{"compound": "C12H14N2OS", "space_group": "P-1, No. 2", "method": "hybrid DFT (HSE06)", "computed band gap [eV]": 4.15}
{"compound": "RaEuCuFeO5", "space_group": "P4mm", "method": "r²SCAN+U", "computed band gap [eV]": 0.62}
{"compound": "Ca2BiO4", "space_group": "Fd-3m, No. 227", "method": "hybrid DFT (HSE06)", "computed band gap [eV]": 1.03}
{"compound": "Ba2Ca(BO3)2", "space_group": "C2/m, No. 12", "method": "hybrid DFT (HSE06)", "computed band gap [eV]": 5.89}
{"compound": "C13H17ClN2O", "space_group": "P-1, No. 2", "method": "hybrid DFT (HSE06)", "computed band gap [eV]": 4.86}
{"compound": "Sc4V2Zn3C3", "space_group": "C2/c, No. 15", "method": "DFT (r2SCAN)", "computed band gap [eV]": 0.00}
{"compound": "Ti2Mn4Ge3C3", "space_group": "C2/c, No. 15", "method": "DFT (r2SCAN)", "computed band gap [eV]": 0.00}
{"compound": "NaPuF4", "space_group": "P4/mmm", "method": "hybrid DFT (HSE06)", "computed band gap [eV]": 3.51}
{"compound": "Ba2LaPaAs4", "space_group": "P2/m, No. 10", "method": "r²SCAN+rVV10", "computed band gap [eV]": 0.34}
{"compound": "Al5C3N", "space_group": "P63mc, No. 186", "observed": "Al5C3N (alloy, P63/mmc): band gap = 2.2 eV", "method": "hybrid DFT (HSE06)", "computed band gap [eV]": 1.62}
{"compound": "La5MgRe3O16", "space_group": "P-1, No. 2", "method": "hybrid DFT (HSE06)", "computed band gap [eV]": 1.52}
{"compound": "Ca2FeNpO6", "space_group": "P-1, No. 2", "method": "hybrid DFT (HSE06)", "computed band gap [eV]": 1.69}
{"compound": "Er2Au2Sn", "space_group": "P42/mnm, No. 136", "method": "hybrid DFT (HSE06)", "remark": "4f levels left out", "computed band gap [eV]": 0.00}
{"compound": "Ca2MnRh4As3", "space_group": "P-4m2", "method": "DFT (r2SCAN)", "computed band gap [eV]": 0.00}
{"compound": "Rb4SnO4", "space_group": "P-1", "method": "DFT (r2SCAN)", "computed band gap [eV]": 2.82}
{"compound": "MnNb3Te6", "space_group": "P6322, No. 182", "method": "r²SCAN+rVV10", "computed band gap [eV]": 0.00}